When ScTaAg₈ (P4/m) is calculated with HSE06 hybrid DFT, the bulk modulus is 108 GPa.

When Rb₂Cs₂Zn₄As₃P (Cm) is calculated with DFT (PBEsol), the longitudinal sound velocity vl (polycrystalline) is 3.770 km s⁻¹, the aggregate shear-wave velocity VS is 2.253 km s⁻¹ and the Debye temperature derived from elastic moduli is 243.9 K.

When Mg3BeN2O (P4/mmm) is calculated with DFT (PBEsol), the calculated lowest direct bandgap is 1.405 eV.

We ran vdW-DF3-opt1 on Y₆C₃Se₂S (C2/m) and found that its mean atomic volume is 19.3 Å³/atom.

We ran r2SCAN+D3(BJ) on Ba₂Se₅S (C2) (remark: doubtful) and found that its ⟨ε∞⟩ is 5.515 and its mean long-wavelength refractive index is 2.348.

When super-Cmcm InSb ([001] axis strained uniaxially by -1.2%) is calculated with r2SCAN meta-GGA (remark: doubtful: it relaxed to a cell whose proportions differ from the given one's by over 8%), the mean atomic volume is 28.5 Å³/atom. Experimentally, unstrained InSb (F-43m) has a volume of 33.85 Å³/atom (diffraction).

We ran r2SCAN meta-GGA on LiBa2AgP2 (P-6m2) (remark: doubtful: two programs disagree under PBEsol) and found that its isotropic average of the lattice thermal conductivity tensor at room temperature is 2.562 W m-1 K-1, its lattice contribution to the thermal conductivity normal to the c axis at room temperature is 2.753 W m-1 K-1, its κL along the c axis at room temperature is 2.181 W m-1 K-1 and its directionally averaged lattice thermal conductivity at room temperature without isotope scattering is 2.588 W m-1 K-1.

We ran r2SCAN meta-GGA on InPS₃Se (P1) ([001] axis strained uniaxially by +1.5%) (remark: without LO-TO splitting) and found that its highest phonon wavenumber at q = 0 (without LO–TO splitting) is 541 cm⁻¹.

When Nb₂C (P3̄m1) is calculated with optB88-vdW, the lowest Γ-point phonon frequency excluding acoustic modes (imaginary reported as negative) is 145.4 cm⁻¹.

When YHfSb (P4/nmm) is calculated with PET-MAD-S 1.6 (machine-learned potential), the GH is 37.00 GPa, the isotropic Young's modulus in the Voigt–Reuss–Hill (VRH) scheme is 95.70 GPa, the second-order elastic constant C11 is 101.8 GPa, the second-order elastic constant C12 is 73.64 GPa, the second-order elastic constant C13 is 46.93 GPa and the second-order elastic constant C33 is 158.5 GPa.

We ran r2SCAN meta-GGA on Cs₂Rb₂BeAsP (R3m) ((0001) plane strained biaxially by +2.25%) (remark: doubtful) and found that its static relative permittivity is 8.9.

When CoNi3 (R-3m) is calculated with DFT (PBEsol), the mean density of states in a window of roughly ±0.2 eV centred on EF is 1.220 states/eV per atom, the mean Fermi speed is 2.950 10⁵ m/s, the spin polarization around the Fermi energy is -73.20 %, the GH is 117.2 GPa, the isotropic Young's modulus in the Voigt–Reuss–Hill (VRH) scheme is 301.6 GPa and the second-order elastic constant C11 is 429.4 GPa.

When K₂NaP (F4̄3m) is calculated with PET-OMat-S (machine-learned potential), the longitudinal sound velocity vl (polycrystalline) is 3.266 km s⁻¹, the aggregate shear-wave velocity VS is 1.115 km s⁻¹ and the Debye temperature derived from elastic moduli is 124.2 K.

We ran WC on NbV2Al3 (C2/m) and found that its mean density of states in a window of roughly ±0.2 eV centred on EF is 0.655 states/eV per atom.

We ran r2SCAN meta-GGA on AgGaTe2 (I-42d) and found that its mean atomic volume is 30.7 Å³/atom. Measurements on it find a volume of 29.51 Å³/atom (diffraction).

When Ni2SeO (Fmmm) is calculated with TM, the calculated energy band gap is 0.00 eV.

When RuPt₃Ni₂ (P3m1) (constrained to the RuCo₃Ni₂ lattice) is calculated with PBEsol+DMFT, the maximum long-time d-shell magnetic moment in the paramagnetic phase is 0.290 Bohr magnetons, the largest instantaneous d-shell magnetic moment is 1.536 Bohr magnetons and the quasiparticle mass enhancement is 1.527.

We ran r2SCAN meta-GGA on MgCa₃O₄ (P4̄3m) and found that its heat of formation is -2.89 eV atom⁻¹.

When Al₂Ga₂PAs₂Sb (P1) is calculated with WC, the calculated energy band gap is 0.83 eV.

We ran PET-OMat-S (machine-learned potential) on La₂AuSi₃ (P6̄m2) (remark: without LO-TO splitting) and found that its highest phonon wavenumber at q = 0 (without LO–TO splitting) is 321 cm⁻¹.

We ran DFT (PBEsol) on Mg₄RhPd (P4/mmm) and found that its lowest Γ-point phonon frequency excluding acoustic modes (imaginary reported as negative) is 62.51 cm⁻¹.

When BaSnHgO₂Cl₂ (Cm) (constrained to the SnPbHgO₂Cl₂ lattice) is calculated with DD-r2SCANH, the calculated energy band gap is 4.07 eV.

When InGa₃PSb₃ (Amm2) is calculated with r2SCAN+D4, the mean atomic volume is 27.8 Å³/atom.

We ran DFT-LDA on Hg₃SSe₂ (P3m1) (uniaxially strained by -2.4% along [112̄0], zero transverse strain) and found that its energy relative to the unstrained structure is 3.803 meV per atom and its uniaxial stress (+ tensile, − compressive) is -1.920 GPa.